Simulation summary

## rhombohedral Bi₂Se₃
evGW0 from PBE results
Eg^dir (evGW₀): 0.81 eV
measured: band gap = 0.3 eV (quintuple-layer structure, ARPES)